Q: What does GGA-PBEsol give for Ga8P7As (R3) (+1% biaxial strain in the (0001) plane)?
A: The strain along the (0001) plane normal is -0.514 %.

Task: estimate the r2SCAN meta-GGA result for Ni (Fm-3m).
Answer: density of states within about 0.2 eV of the Fermi energy 1.272 states/eV per atom, mean magnitude of the group velocity on the Fermi surface 3.438 10⁵ m/s, spin polarisation in the vicinity of the Fermi level -77.52 %, GH 105.6 GPa, aggregate Young's modulus Y (VRH) 273.1 GPa and elastic constant C11 309.2 GPa
When it is measured, the shear modulus is 75.8 GPa (polycrystal, 293 K, soft), the Young's modulus is 214 GPa (fcc) and the C11 is 245 GPa (single crystal, 300 K).

Q: What does PBE+D3(BJ) give for 1T-Se2Ti (P-3m1) ((0001)-plane biaxial strain: +3%)?
A: The lowest optical phonon frequency at Γ (imaginary shown as negative) is 138.5 cm^-1.

Task: estimate the GGA-PBEsol result for zirconium tungsten titanium carbide (ZrW3TiC5) (R3m) (6 GPa).
Answer: relative change in volume ΔV/V0 -1.741 %

Q: What does DFT-LDA give for rubidium sodium oxide (RbNaO) (P4/nmm)?
A: The average volume per atom is 21 Å3/atom.

Task: estimate the PET-OMat-S (machine-learned potential) result for titanium niobium nitride (TiNbN2) (P2/m).
Answer: bulk modulus 270 GPa

Q: What does MACE-MPA-0 (machine-learned potential) give for h-ScN (P63/mmc)?
A: The average volume per atom is 13 Å3/atom.
In experiments on ScN (Fm-3m), the volume is 11.46 Å³/atom (diffraction).

Task: estimate the GGA-PBEsol result for hafnium zirconium oxide (HfZr3O8) (Pmm2) ((001)-plane biaxial strain: -2%).
Answer: directionally averaged hole effective mass (harmonic mean) 1.134 m0, strain energy per atom 17.07 meV/atom and average in-plane stress (tensile positive) -12.34 GPa

Q: What does r2SCAN meta-GGA give for tin silicide (SnSi2) (C2/m) (lattice parameters set to GeSi2 values)?
A: The density of states within about 0.4 eV of the Fermi energy is 0.101 states/eV per atom.

Task: estimate the GGA-PBE result for SiGe5Sb8 (Pm) (remark: doubtful: it includes the strain energy of another functional's geometry).
Answer: E_form 0.3 eV/atom

Task: estimate the GGA-PBEsol result for rocksalt ClCs (-1% uniaxial deformation along [110]).
Answer: average volume per atom 41 Å3/atom
As measured, unstrained ClCs (Fm-3m) has a volume of 43.24 Å³/atom (diffraction).

Task: estimate the GGA-PBE result for zirconium titanium silicide (ZrTi3Si4) (Pmm2) (remark: doubtful: it includes the strain energy of another functional's geometry).
Answer: E_form -0.5 eV/atom

Q: What does GGA-PBEsol give for As2Ga4NP (I-4) ((001)-plane biaxial strain: -1%)?
A: The directionally averaged hole effective mass (harmonic mean) is 0.145 m0, the strain energy per atom is 1.682 meV/atom and the average in-plane stress (tensile positive) is -1.456 GPa.

Q: What does GGA-PBEsol give for MgMn4S6 (R-3) (-3.6% biaxial strain in the (0001) plane, other dimensions held)?
A: The average nearest-neighbour interatomic distance is 2.322 Å, the minimum first-shell distance around S is 2.305 Å and the largest S–ligand distance in the first coordination shell is 2.450 Å.

Task: estimate the rVV10 result for CaCdPF (P4/nmm).
Answer: GH 24.16 GPa, aggregate Young's modulus Y (VRH) 63.78 GPa, elastic constant C11 123.3 GPa, elastic constant C12 27.78 GPa and elastic constant C13 39.46 GPa

Q: What does HSE06 hybrid DFT give for a 2D sheet of GeSe4Sn (lattice parameters set to ZrSnSe4 values)?
A: The computed direct band gap is 1.199 eV.

Task: estimate the PBE+D3(BJ) result for wurtzite CdSe.
Answer: GH 11.84 GPa, aggregate Young's modulus Y (VRH) 32.98 GPa, elastic constant C11 67.93 GPa, elastic constant C12 46.47 GPa and elastic constant C13 38.83 GPa
Experimentally, CdSe (P63mc) has a shear modulus of 15.3 GPa, a Young's modulus of 42 GPa, a C11 of 74.1 GPa (hexagonal, single crystal, 298 K), a C12 of 46.09 GPa (single crystal, 300 K) and a C13 of 39.3 GPa (hexagonal, single crystal, constant electric field).

Q: What does SCAN give for hafnium tantalum silicide (HfTa2Si6) (C222)?
A: The density of states within about 0.2 eV of the Fermi energy is 0.203 states/eV per atom.

Q: What does DFT-LDA give for orthorhombic Se2Si (remark: doubtful: it relaxed to a cell whose proportions differ from the given one's by over 8%; without LO-TO splitting)?
A: The ω_max(Γ) is 497 cm^-1.
Experimentally, it has a highest zone-centre phonon of 515 cm⁻¹ (bulk chain structure of edge-sharing tetrahedra, Raman).

Task: estimate the GGA-PBE result for BInSb2 (P-4m2) ((001)-plane biaxial strain: -1%).
Answer: average volume per atom 26 Å3/atom

Q: What does SevenNet-l3i5 (machine-learned potential) give for BrLa3Se4 (C2/m)?
A: The average volume per atom is 32 Å3/atom.

Q: What does MACE-MPA-0 (machine-learned potential) give for indium aluminum oxide (InAlO3) (R3c)?
A: The bulk modulus is 167 GPa.

Q: What does DFT-LDA give for Cd8S5Se3 (Pm) (uniaxially strained by +1% along [001], zero transverse strain)?
A: The average nearest-neighbour interatomic distance is 2.528 Å, the minimum first-shell distance around Se is 2.595 Å and the largest Se–ligand distance in the first coordination shell is 2.621 Å.

Q: What does GGA-PBEsol give for molybdenum tin sulfide (MoSn3S8) (R-3m) (remark: doubtful: it includes the strain energy of another functional's geometry)?
A: The E_form is -0.4 eV/atom.

Q: What does r2SCAN meta-GGA give for chromium molybdenum nitride (CrMoN2) (P-3m1) (8 GPa) (remark: doubtful)?
A: The average volume per atom is 9 Å3/atom.

Task: estimate the GGA-PBEsol result for hafnium zirconium oxide (Hf3ZrO8) (Pmm2) ((010)-plane biaxial strain: -1.5%).
Answer: largest Zr–ligand distance in the first coordination shell 2.087 Å and strain along the (010) plane normal 1.229 %

Task: estimate the CHGNet 0.3.0 (machine-learned potential) result for Sr2RhO4 (I4/mmm).
Answer: average volume per atom 14 Å3/atom

Task: estimate the GGA-PBEsol result for Ga2SeTe (R-3m) ((11-20)-plane biaxial strain: +2%).
Answer: average volume per atom 23 Å3/atom

Task: estimate the PET-MAD-S 1.6 (machine-learned potential) result for InGaSeTe (P3m1).
Answer: elastic constant C11 35.01 GPa, elastic constant C12 58.59 GPa, elastic constant C13 9.39 GPa, elastic constant C33 39.94 GPa and elastic constant C44 7.29 GPa

Task: estimate the DFT-LDA result for indium gallium aluminum oxide (InGa2AlO6) (Cm) (12 GPa).
Answer: computed band gap 2.3 eV

Task: estimate the GGA-PBEsol result for As2GaIn2P (P3m1) (+2% uniaxial deformation along [0001]) (remark: without LO-TO splitting).
Answer: ω_max(Γ) 307 cm^-1

Q: What does GFN1-xTB (tight binding) give for tin silicide (SnSi3) (Fmm2) (uniaxially strained by +3% along [001], zero transverse strain)?
A: The strain energy per atom is 7.432 meV/atom and the uniaxial normal stress (compression negative) is 3.069 GPa.